At the DFT-r2SCAN level, Lu2AsH3 [P-3m1] shows a net magnetic moment μ of 0.00 μB per atom.
At the r²SCAN+rVV10 level, HgAsP [R3] shows a density ρ of 6.43 g cm⁻³, a decomposition energy ΔEd (compound minus competing phases) of 134 meV per atom and an energy of cohesion of 2.32 eV atom⁻¹.
According to DFT-r2SCAN, EuIrSb [Pnma] has a modulus of rigidity (G) of 42 GPa and a modulus of elasticity in tension of 111 GPa.
According to DFT-r2SCAN, Rb2HgZnF6 [Fm-3m, no. 225] has a density ρ of 5.71 g cm⁻³, a decomposition energy ΔEd (compound minus competing phases) of -5 meV per atom and an energy of cohesion of 3.37 eV atom⁻¹.
According to r²SCAN0, Cs3NaLiF5 [Cm] has a net magnetic moment μ of 0.00 μB per atom.
At the DFT-r2SCAN level, VRhGe [Pnma, no. 62] (spin-unpolarized) shows a heat of formation of -0.43 eV atom⁻¹.
According to r²SCAN+rVV10, NiBr2 (nickel bromide) [R-3m, no. 166] has a max. atomic moment of 1.53 μ_B, a saturation magnetization of 0.00 T and a ferromagnetic stabilization energy relative to the lowest competing magnetic order of -5 meV per magnetic atom. When NiBr2 (R-3m) is measured, the ordered moment is 2 μB (for Ni).
At the r²SCAN+rVV10 level, SrCa2Mn6N6 [R-3, no. 148] shows a heat of formation of -0.76 eV atom⁻¹.